Calculations on In2NP [P3m1, trigonal] with AM05 yield an average volume per atom of 20.6 Å³/atom.

With PET-OMat-S (machine-learned potential), we obtain for CuNi3 [I4/mmm, tetragonal] an average volume per atom of 11.0 Å³/atom.

In experiments on unstrained Na2CO3 (C2/m), the volume is 11.56 Å³/atom (295 K, diffraction). Calculations on α-Na2CO3 (+4.5% equibiaxial strain in (0001)) with PBE yield an average volume per atom of 13.3 Å³/atom.

Calculations on SnPtS2Se2 [Pm] with r²SCAN+D3(BJ) yield an average volume per atom of 22.2 Å³/atom.